Within MACE-MPA-0 (machine-learned potential), LiMg2AlO4 (space group I-42m) is found to have a bulk modulus K of 102 GPa.
LiZrIrPb (space group F-43m) was studied in PET-OMat-S (machine-learned potential), where its volume equals 17.8 A^3/atom.
Mo3S3Se2Te (space group P3m1) was studied in r2SCAN+rVV10, where its ρ equals 6.169 g cm⁻³, its mean nearest-neighbour distance equals 2.494 Å, its a equals 3.298 Å, its c-axis lattice parameter equals 19.14 Å and its Mo-site bond length averaged over the 6 nearest neighbours equals 2.515 Å.
trigonal BaSi2 was studied in GGA-PBEsol, where its bulk modulus K equals 57 GPa. Measurements on BaSi2 (Pnma) find a bulk modulus of 27.94 GPa (powder, high-pressure X-ray diffraction).